Computed values

crystal & symmetry & case & measured & functional & remark & result \\
\hline
K2ScInI4Br2 & P-1 & - & - & r2SCAN-L & doubtful & electron effective mass m* 1.29 m_e \\
orthorhombic ordered AgCuAl2.5In1.5 & Fmm2 & - & - & LDA & - & density of electronic states g(E) within roughly 0.4 eV on either side of the Fermi level 0.316 states/eV per atom \\
orthorhombic YPt2Ag3 & Imm2 & - & - & HSE06 & - & calculated E_gap 0.00 eV \\
monoclinic ordered Cd0.25Zn0.75WO4 & P2 & - & - & PBEsol & without LO-TO splitting & highest Γ-point phonon frequency 879 cm^-1 \\
Ca2La2Ir & P4/mmm & - & - & optB88-vdW & - & atomic volume 36.5 A^3/atom \\
monoclinic Li2LaScTe4 & P2/m & - & - & PBEsol & - & atomic volume 27.7 A^3/atom \\
LiAgAl2S4 & I-4 & - & - & HSEsol & - & ΘD (elastic) 341.3 K \\
monoclinic ordered ZnSiP0.5As1.5 & C2 & - & - & r2SCAN & without LO-TO splitting & highest Γ-point phonon frequency 456 cm^-1 \\
trigonal TiWSeTe3 & P3m1 & - & - & r2SCAN & - & density of electronic states g(E) within roughly 0.2 eV on either side of the Fermi level 0.220 states/eV per atom \\
Mg3SSe2 & Immm & - & - & PET-MAD-S 1.6 (machine-learned potential) & - & orientation-averaged phonon thermal conductivity at 300 K 5.490 W m-1 K-1; average lattice thermal conductivity of the isotopically pure crystal at 300 K 5.591 W m-1 K-1 \\
Hf2RhAu3 & P4mm & +0.5% uniaxial strain along [110] & - & SevenNet-0 (machine-learned potential) & - & atomic volume 18.2 A^3/atom \\
tetragonal MgFeO2 & P4/mmm & - & - & SOGGA & without LO-TO splitting & highest Γ-point phonon frequency 458 cm^-1 \\
orthorhombic ordered WSi0.5Ge0.5 & Cmmm & - & - & r2SCAN & - & theoretical density 13.04 g/cm3; mean nearest-neighbour distance 2.549 Å; a-axis length 3.246 Å; cell parameter along the b axis 4.595 Å; unit-cell parameter c 7.996 Å; avg. NN distance at the W site (12 neighbors) 2.811 Å \\
monoclinic ordered Sn0.1Ge0.1Si0.8 & Cm & - & - & PET-OMat-S (machine-learned potential) & - & K0 76 GPa \\
orthorhombic Au5Ag & Cmmm & [010] axis strained uniaxially by +1% & - & EAM (force field) & - & E_strain 0.249 meV per atom; tension-positive uniaxial stress 0.474 GPa \\
ScBiO3 & Cc & -1.5% biaxial strain in the (001) plane & - & PET-OMAD-S (machine-learned potential) & - & E_strain 2.838 meV per atom; ⟨σ∥⟩ (tension positive) -2.317 GPa \\
A15 Ta3Au & Pm-3n & (001) biaxial strain, ε = -0.5% & - & HSE06 & without LO-TO splitting & highest Γ-point phonon frequency 254 cm^-1 \\
cubic Ba2CeRuO6 & Fm-3m & - & - & PBEsol & - & theoretical density 6.941 g/cm3; mean nearest-neighbour distance 2.195 Å; a-axis length 8.366 Å; avg. NN distance at the Ce site (6 neighbors) 2.209 Å \\
trigonal BaAu2AgZn2 & P-3m1 & - & - & r2SCAN & - & density of electronic states g(E) within roughly 0.2 eV on either side of the Fermi level 0.277 states/eV per atom; intraband plasma frequency ωp (isotropic average) 4.720 eV; Drude ħω_p (ab-plane component) 5.528 eV; intraband plasma energy for polarisation parallel to the c axis 2.393 eV; (ρλ)_avg over directions 19.01 10⁻¹⁶ Ω m²; in-plane ρλ product 14.37 10⁻¹⁶ Ω m² \\
RuCuAl & Fmmm & - & - & HSE06 & - & atomic volume 13.4 A^3/atom \\
Ga3B4P7 & I-4m2 & - & - & HISS & - & calculated Eg^dir 1.466 eV \\
rhombohedral Pb3Zn2Se5 & R3m & - & - & rVV10 & - & atomic volume 28.6 A^3/atom \\
tetragonal ZnAlBO4 & I-4 & +1.6% biaxial strain parallel to (001), zero out-of-plane strain & - & vdW-DF-cx & - & E_strain 5.010 meV per atom; ⟨σ∥⟩ (tension positive) 5.229 GPa \\
Pd2PtIn3 & P-3m1 & - & - & LDA & - & density of electronic states g(E) within roughly 0.4 eV on either side of the Fermi level 0.350 states/eV per atom; ΔH_mix relative to PdIn (Pm-3m) and PtIn (Pm-3m) -12.75 meV per atom \\
Mg2Si & Fm-3m & +1% biaxial strain in the (110) plane & unstrained Mg2Si (Fm-3m): volume 21.34 Å³/atom (diffraction) & SevenNet-0+D3(BJ) (machine-learned potential) & - & atomic volume 20.8 A^3/atom \\
tetragonal Ti3VCN3 & P4mm & - & - & HSE06 & - & calculated E_gap 0.00 eV \\
monoclinic ordered Cd0.5Hg0.5Se & Cm & (001) biaxial strain, ε = +0.75% & - & r2SCAN & - & E_strain 0.579 meV per atom; ⟨σ∥⟩ (tension positive) 0.422 GPa \\
B5N2SbPAs & Cm & - & - & SevenNet-l3i5 (machine-learned potential) & doubtful: it relaxed to a cell whose proportions differ from the given one's by over 8% & formation energy from the elements 0.10 eV/atom \\
trigonal TiNb3C2P2 & P3m1 & - & - & PBEsol & without LO-TO splitting & highest Γ-point phonon frequency 636 cm^-1 \\
CaCu4P2 & R-3m & - & - & HSE06 & - & K0 93 GPa \\
tetragonal ordered Ga0.5Al0.5P & P-4m2 & pressure: 3 GPa & - & PET-MAD-S 1.6 (machine-learned potential) & - & orientation-averaged phonon thermal conductivity at 300 K 55.38 W m-1 K-1; κL perpendicular to c at 300 K 60.06 W m-1 K-1; phonon thermal conductivity along the c-axis at 300 K 46.01 W m-1 K-1; average lattice thermal conductivity of the isotopically pure crystal at 300 K 56.99 W m-1 K-1 \\
CsScS2 & P63/mmc & -4.5% uniaxial strain along [1-100] & - & PBEsol & - & E_strain 12.23 meV per atom; tension-positive uniaxial stress -3.410 GPa \\